Formula; Symmetry; Case; Method; Remark; Result; measured
MoVSSeTe2; P3m1, No. 156; superlattice, 1/1 stacking; HSE; -; magnetic moment 0.17 μB per atom; -
GaAlAsSb; Pm, No. 6; superlattice, 1/1 stacking; GGA-PBE; -; bulk modulus 53 GPa; -
Mo2W2S4Se3Te; Pm; 1 + 1 superlattice; HSE06@PBE; -; calculated band gap 1.24 eV; -
Sb2Se2Te; -; freestanding sheet, bilayer, one layer rotated by 180°, Se directly above Te; r²SCAN; doubtful; ionization energy 4.54 eV; -
anatase TiO2; -; -; GGA-PBEsol; -; "lattice constant a 3.773 Å; lattice constant c 9.564 Å; density 3.896 g/cm³; mean distance to the nearest neighbour 1.930 Å; mean distance from Ti to its 6 nearest neighbours 1.948 Å"; a = 3.78, c = 9.51 Å (anatase, 300 K), density = 3.9 g/cm³ (anatase, theoretical density)
TiPbN2; Ima2, No. 46; -; GGA-PBEsol; -; formation energy -0.66 eV per atom; -
Ga2SbAs; P-4m2, No. 115; superlattice, 2/2 stacking; PET-MAD-S 1.6 (machine-learned potential); -; volume 25.8 Å³ per atom; -
Sn4TeSeS6; C2, No. 5; superlattice, 1/1 stacking; r²SCAN; -; "density 3.897 g/cm³; mean distance to the nearest neighbour 2.453 Å; lattice constant a 11.60 Å; lattice constant b 5.964 Å; lattice constant c 12.12 Å; β of the conventional cell 117.4 °"; -
TaNbCS; Imm2; -; PET-OMAD-S (machine-learned potential); -; volume 13.1 Å³ per atom; -
NiCoFe; P3m1, No. 156; -; GGA-PBE; -; magnetic moment 1.60 μB per atom; Fe0.3333Co0.3333Ni0.3333 (alloy, Fm-3m): saturation moment per atom = 1.7 μB (5 K, SQUID magnetometry)
BeBrCl; Pbam, No. 55; superlattice, 1/1 stacking; PBE+D3(BJ); -; electron effective mass 0.47 electron masses; -
MoSeS; Pm; 1 + 1 superlattice; GFN1-xTB (tight binding); doubtful: it relaxed to a cell whose proportions differ from the given one's by over 8%; calculated band gap 1.02 eV; MoSeS (Janus 1H monolayer, P3m1): optical gap = 1.75 eV (monolayer, 77 K, photoluminescence)